Simulation summary

## orthorhombic TcCo2Ga8 (Cmmm)
DFT-r2SCAN results
remark: the magnetic order is undecided
highest magnetic moment on any atom: 0.24 μB
μ_0M: 0.04 T
spin polarization ratio at the Fermi energy (absolute value): 13 %
lowest energy among non-FM spin configurations, referenced to FM: 1 meV per magnetic atom

## monoclinic Mg2CdS3 (Cc)
r²SCAN+rVV10 results
incompressibility: 61 GPa

## monoclinic AlV3O9 (C2/c), neutral v_V
r²SCAN+U results
vacancy-induced change in total magnetic moment: 1 μB

## orthorhombic CdAsP(100) slab (Pna21)
r²SCAN+rVV10 results
semilocal ionization energy: 4.78 eV
electron affinity E_ea calculated with a semilocal XC functional: 3.27 eV

## Ni3(BO3)2 kotoite, neutral V_O
r²SCAN+U results
vacancy-induced change in total magnetic moment: 2 μB

## cubic WS7F48 (Im-3m)
r²SCAN+rVV10 results
average volume per atom: 14.1 A^3/atom

## cubic TiZn(311) slab (Fd-3m)
DFT-r2SCAN results
surface energy γ: 1.82 J m-2

## tetragonal RuSn2 (I4/mcm)
DFT-r2SCAN results
modulus of rigidity: 69 GPa
elastic modulus: 177 GPa

## monoclinic Pb8Zr5Ti3O24 (Pm), neutral V_O, O-rich conditions
DFT-r2SCAN results
E_f: 4.72 eV

## triclinic CsTe4Se2 (P1)
G0W0 from r²SCAN (with r²SCAN's spin-orbit coupling added) results
calculated direct bandgap E_g,dir (G0W0 with SOC): 1.40 eV
calculated G0W0+SOC direct–fundamental gap difference: 0.16 eV

## stannite-type Cu2MgSnS4
r²SCANh results
calculated VBM–CBM gap: 1.37 eV
experiment: band gap = 1.6 eV

## TiAl3-type Pd3In
DFT-r2SCAN results
average volume per atom: 16.0 A^3/atom

## trigonal GdGaGe (P3m1)
DFT-r2SCAN results
highest magnetic moment on any atom: 7.09 μB
μ_0M: 0.00 T
spin polarization ratio at the Fermi energy (absolute value): 0.00 %
lowest energy among non-FM spin configurations, referenced to FM: -19 meV per magnetic atom

## rhombohedral Zn2In2O5 (R3m)
DFT-r2SCAN results
crystal density: 6.30 g/cm^3
signed distance to the hull of all other phases (positive above): 94 meV atom⁻¹
crystal binding energy relative to isolated atoms: 4.10 eV atom⁻¹

## orthorhombic BaPtZn(001) slab (Pnma)
DFT-r2SCAN results
surface energy γ: 0.60 J m-2

## BaZnGe (P63/mmc), (10-12) surface
DFT-r2SCAN results
remark: on (10−12), next to Ba and Zn
energy barrier for H2 dissociation from the molecularly adsorbed state (r²SCAN): 0.17 eV
energy barrier for dissociating gaseous H2 on the surface (r²SCAN): 0.045 eV
r²SCAN co-adsorption energy of adjacent H2 fragments: -0.94 eV
DFT-r2SCAN transition-state energy for bond cleavage in H2: 0.04 eV

## orthorhombic Rb16CuHg7F32 (Pmmm)
r²SCAN0 results
average volume per atom: 19.8 A^3/atom

## monoclinic Ca2ZnGa3 (Cm)
DFT-r2SCAN results
average volume per atom: 20.8 A^3/atom

## orthorhombic ZrRhSi2(101) slab (Pnma)
DFT-r2SCAN results
surface energy γ: 1.36 J m-2

## orthorhombic Sc5Sn(010) slab (Cmcm)
DFT-r2SCAN results
r²SCAN adsorption energy E_ads of molecularly adsorbed N2: -4.49 eV

## triclinic TiBe8Sn7As12P4(230) slab (P1)
DFT-r2SCAN results
remark: may be polar
surface energy γ: 0.89 J m-2

## orthorhombic Mg2CdTeSe2(110) slab (Cmc21)
r²SCAN+rVV10 results
surface energy γ: 0.47 J m-2

## rhombohedral Gd2C (R-3m)
optB86b-vdW results
net spin moment: 5.07 μB/atom
experiment: saturation moment per atom = 5.2 μB (anti-CdCl2-type layered rhombohedral, single crystal, 2 K, vibrating sample magnetometry)

## orthorhombic Y2Se3(103) slab (Fddd)
DFT-r2SCAN results
surface energy γ: 0.50 J m-2